C66, by material and method

melilite-type Ba2CuGe2O7: experiment: 33.56 GPa (single crystal, 1.4 K, ultrasonic pulse-echo) | calculated: r²SCAN 45.9 GPa; r2SCAN and HSE06 45.9 GPa
Pb5Ge3O11 (P3): experiment: 21.1 GPa (298 K, ultrasonic) | calculated: HSE06 20.2 GPa; r²SCAN 21.4 GPa; PBE+D3 18.2 GPa; LDA 21.6 GPa; PBE 18.3 GPa
hcp Sc (P63/mmc): experiment: 29.8 GPa (hcp, 300 K); 26.8 GPa (hcp, single crystal, 298 K) | calculated: PBE 31.5 GPa; r²SCAN 32.8 GPa; LDA 37 GPa; HSE06 34.4 GPa; PBEsol 34.2 GPa
iodargyrite (AgI): experiment: 3.99 GPa (wurtzite, 298 K) | calculated: HSE06 5.3 GPa; PBE0 5.3 GPa; PBEsol 6.2 GPa; LDA 6.8 GPa; PBE 5.8 GPa
wurtzite GaN (P63mc): experiment: 123 GPa (wurtzite, single crystal, bulk); 115.4 GPa (wurtzite, 0 K, antenna-transmission acoustic resonance) | calculated: PBE0 118 GPa; LDA 115 GPa; PBE 106 GPa; r²SCAN 112 GPa; HSE06 117 GPa
chalcopyrite AgGaSe2 (I-42d): experiment: 24.7 GPa (inelastic neutron scattering) | calculated: PBE 26.2 GPa; HSE06 28.1 GPa; LDA 31.9 GPa; r²SCAN 27 GPa; PBE0 28.2 GPa
TmVO4 (I41/amd): experiment: 16 GPa (quoted from Melcher) | calculated: r²SCAN 22.6 GPa
low cristobalite (SiO2): experiment: 25.7 GPa (Brillouin scattering) | calculated: r²SCAN 27.8 GPa